{"compound": "YLuO3", "space_group": "P3m1, no. 156", "system": "+1.2% biaxial strain in the (0001) plane", "method": "hybrid DFT (HSE06)", "theoretical E_g [eV]": 5.74}
{"compound": "MgHg3Zn2Te6", "space_group": "P3m1, no. 156", "method": "DFT-PBEsol", "theoretical E_g [eV]": 0.00}
{"compound": "rock-salt HfN", "space_group": "Fm-3m", "method": "DFT (LDA)", "volume per atom [Å³/atom]": 11.1, "experiment": "volume = 11.53 Å³/atom (diffraction)"}
{"compound": "HfZrNbN3", "space_group": "P-3m1, no. 164", "system": "P-3m1 order with 33% unlike pairs", "method": "SCAN", "remark": "doubtful: it includes the strain energy of another functional's geometry", "energy relative to the ordered P3m1 structure [meV/atom]": -6.423}
{"compound": "PdPtNi2", "space_group": "R-3m, no. 166", "method": "PET-OMat-S (machine-learned potential)", "C44 [GPa]": 74.85, "ν (Hill average)": 0.318, "v_L (polycrystal) [km s⁻¹]": 4.848, "transverse acoustic velocity v_T in polycrystalline form [km s⁻¹]": 2.506, "Debye temperature (elastic) [K]": 351.9}
{"compound": "TaNb3P4", "space_group": "C2, no. 5", "method": "DFT (LDA)", "ΔE_f [eV atom⁻¹]": -1.10}
{"compound": "Ti3Nb2C2N3", "space_group": "Imm2, no. 44", "system": "-0.75% biaxial strain in the (001) plane", "method": "MACE-MPA-0 (machine-learned potential)", "strain energy [meV/atom]": 2.090, "mean biaxial stress (tension positive) [GPa]": -4.384}
{"compound": "LaAgSTe", "space_group": "P2_1/c, no. 14", "system": "-1.6% biaxial strain in the (010) plane", "method": "PBE0@PBE", "theoretical E_g [eV]": 2.07}